First-principles data

beta-Li3PO4, biaxially strained by -0.75% in the (100) plane; DFT-PBE; longest P–X distance (X = first-shell neighbor) 1.561 Å; out-of-plane strain normal to (100) 0.575 %
SrTiO3 (space group R3m, rhombohedral); TPSS; calculated Eg (direct) 2.823 eV; vs experimental value: SrTiO3 (Pm-3m): smallest direct gap 3.85 eV (spectroscopic ellipsometry at room temperature)
SiNi6Al (space group P4/mmm, tetragonal); DFT-PBE; average volume per atom 11.1 Å³ per atom
MoTiTe4 (space group P-3m1, trigonal); rev-vdW-DF2; average volume per atom 26.0 Å³ per atom